YbB12 (ytterbium dodecaboride) in Fm-3m, no. 225 by HSE06 (remark: 4f levels left out) -> calculated band gap E_g 0.21 eV [experiment: band gap 0.01 eV (electrical resistivity)]
Y3C(010) slab in Immm, no. 71, 7.4 Å film by HSE06 -> calculated band gap E_g 0.00 eV
HfSi2, (0001) film, about 11 Å thick by HSEsol -> calculated band gap E_g 0.00 eV
Mn3Ga4(10-11) slab in R-3m, no. 166, 7.1 Å film by PBEsol -> calculated band gap E_g 0.00 eV